Simulation summary

W3Au (space group Fm-3m, No. 225) by DFT-PBE → volume 16.6 Å³ per atom
Zn4Te3Se (space group P-43m) by PBE+D3(BJ) → volume 27.1 Å³ per atom
PbGeO4 (space group Cmmm, No. 65) by DFT-PBE → volume 12.1 Å³ per atom
Hf (space group Cmcm, No. 63) by PET-OMAD-S (machine-learned potential) → volume 21.7 Å³ per atom [experiment: Hf (P63/mmc): volume = 22.35 Å³/atom (diffraction)]
In3Ga2P5 (space group I-4m2, No. 119) by DFT-PBE → volume 24.1 Å³ per atom
HfZrO4 (space group I-4m2, No. 119) by DFT-PBEsol → volume 14.1 Å³ per atom
AgAlCl4 (space group C2/m) by PBE+D3(BJ) → volume 22.3 Å³ per atom
SnSi3GeC3 (space group Cm, No. 8) by PET-MAD-S 1.6 (machine-learned potential) → volume 14.1 Å³ per atom
In4AlGa3P8 (space group P3m1, No. 156) by MACE-MPA-0 (machine-learned potential) → volume 23.7 Å³ per atom
PdNiGeSi (space group Pmm2) by DFT-PBE → volume 14.0 Å³ per atom
HfZrSiGe (space group Pmn21) by SevenNet-l3i5 (machine-learned potential) → volume 18.1 Å³ per atom
InGaAlSb3 (space group Imm2) by DFT-PBEsol → volume 30.8 Å³ per atom
Y2Sc2In3N7 (space group Imm2, No. 44) by PET-OMat-S (machine-learned potential) → volume 13.1 Å³ per atom
hcp Co by SevenNet-l3i5 (machine-learned potential) → volume 10.8 Å³ per atom [experiment: volume = 11.07 Å³/atom (diffraction)]
zinc-blende ZnS (space group F-43m) by DFT-PBEsol → volume 19.2 Å³ per atom [experiment: volume = 19.09 Å³/atom (diffraction)]
CuAu-type LiBi by PET-MAD-S 1.6 (machine-learned potential) → volume 23.8 Å³ per atom
TlGaTe2 (space group I4/mcm, No. 140) by DFT-PBEsol → volume 29.5 Å³ per atom [experiment: volume = 30.48 Å³/atom (diffraction)]
Ba (space group Fm-3m, No. 225) by DFT-r2SCAN → volume 67.1 Å³ per atom [experiment: Ba (Im-3m): volume = 62.50 Å³/atom (5 K, diffraction)]
LiC (space group Immm, No. 71) by DFT-PBEsol → volume 11.6 Å³ per atom [experiment: volume = 11.99 Å³/atom (diffraction)]
LaBC (space group I4mm, No. 107) by DFT-PBEsol → volume 18.0 Å³ per atom
Be4Te3Se (space group P-43m, No. 215) by PET-MAD-S 1.6+D3(BJ) (machine-learned potential) → volume 20.8 Å³ per atom
In4As3P (space group P-43m) by MACE-MPA-0 (machine-learned potential) → volume 28.9 Å³ per atom
cubic GeTe by SevenNet-0 (machine-learned potential) → volume 27.1 Å³ per atom [experiment: volume = 26.81 Å³/atom (diffraction)]
VN (space group Fm-3m, No. 225) by PBEsol+U → volume 8.5 Å³ per atom [experiment: volume = 8.79 Å³/atom (diffraction)]